| formula | symmetry | case | theory | remark | result | observed |
|---|---|---|---|---|---|---|
| ZrSe2 | P-3m1 | -2% uniaxial strain along [1-100] | PBE+D3(BJ) | without LO-TO splitting | highest zone-center phonon frequency 254 cm⁻¹ | - |
| Ba2ZrTiO6 | P4mm, No. 99 | +3% biaxial strain in the (001) plane, other dimensions held | B3LYP | - | computed band gap 4.14 eV | unstrained Ba2ZrTiO6 (alloy, Pm-3m): band gap 3.3 eV (diffuse reflectance) |